MgHfO2 (P63/mmc) / DFT-r2SCAN / E_form: -2.7 eV atom⁻¹
PtSn2S6 (P-31m) / r2SCAN+rVV10 / calculated minimum vertical gap between the valence and conduction bands: 1.86 eV
NdMnGe3 (Cm) / DFT-r2SCAN (remark: 4f moments left out) / maximum atomic magnetic moment μ_max: 2.69 μ_B / μ_0M_s: 0.00 T / magnitude of the spin polarisation of the Fermi-level density of states: 0.0 % / energy of the lowest non-ferromagnetic order relative to the ferromagnetic state: -15 meV per magnetic atom
lithium orthothiosilicate (Li4SiS4) (I-42m) / r2SCANh / calculated band gap: 4.9 eV
BiCuS2 (P-3m1) / DFT-r2SCAN / crystal density: 6.28 g/cm3 / ΔE vs. competing phases: 56 meV atom⁻¹ / crystal binding energy relative to isolated atoms: 3.33 eV atom⁻¹; vs observed: BiCuS2 (emplectite, Pnma): density = 6.38 g/cm³ (298 K)
diarsenic trioxide (As2O3) (P21) / r2SCAN+D4 / E_form: -1.3 eV atom⁻¹; vs observed: As2O3 (phase not stated): formation enthalpy = -657 kJ/mol (298 K)
FeTeCl7 (P1) / r2SCAN+rVV10 / E_form: -1.0 eV atom⁻¹
KAu2Ga2 (Pmmn) / DFT-r2SCAN / volume: 22 A^3/atom
Eu2AlH6Cl (P-3m1) / DFT-r2SCAN / crystal density: 4.32 g/cm3 / ΔE vs. competing phases: 117 meV atom⁻¹ / crystal binding energy relative to isolated atoms: 3.03 eV atom⁻¹
K2NaNiF6 (I4/mmm) / r2SCAN+U (remark: the magnetic order is undecided) / net spin moment: 0.1 μB/atom
Sr2GaMoO6 (R-3) / DFT-r2SCAN / volume: 12 A^3/atom
Bi25O24Cl27 (Cm) / r2SCAN+rVV10 / calculated minimum vertical gap between the valence and conduction bands: 3.06 eV
Cu2CdO3 (Pmmn) / DFT-r2SCAN / crystal density: 6.72 g/cm3 / ΔE vs. competing phases: 34 meV atom⁻¹ / crystal binding energy relative to isolated atoms: 3.79 eV atom⁻¹
AuTcF7 (P-1) / r2SCAN+rVV10 / maximum atomic magnetic moment μ_max: 1.01 μ_B / μ_0M_s: 0.00 T
Tl2TeBr6 (P4/mnc) / r2SCAN+rVV10 / reaction energy for loss of bromine as a solid: 0.58 eV atom⁻¹ / first-step mass loss due to Br release: 31.5 %
Ba2NiRhO6 (Fm-3m) / r2SCAN+U / net spin moment: 0.0 μB/atom
RaBaSiS4 (Pnma) / DFT-r2SCAN / r2SCAN electronic dielectric constant: 4.52
double perovskite barium manganese tungstate (Fm-3m) / r2SCANh / E_form: -2.8 eV atom⁻¹
(Br2)(NH3)2 (R-3m) / rev-vdW-DF2 / volume: 12 A^3/atom
arsenic (As) (Cmmm) / DFT-PBE / volume: 22 A^3/atom; vs observed: As (R-3m): volume = 21.53 Å³/atom (diffraction)
HfPt3 (P63/mmc) / DFT-PBE / shear modulus of elasticity: 93.8 GPa / E-modulus: 248 GPa
Hf2WC3 (P-3m1) / DFT-r2SCAN / net spin moment: 0.0 μB/atom
LiFe2Pd6Ge4 (P6/mmm) / DFT-r2SCAN / crystal density: 8.39 g/cm3 / ΔE vs. competing phases: 285 meV atom⁻¹ / crystal binding energy relative to isolated atoms: 4.08 eV atom⁻¹ / DOS at EF: 0.60 per eV per atom
CsAuO (Cmcm) / DFT-r2SCAN / E_form: -0.9 eV atom⁻¹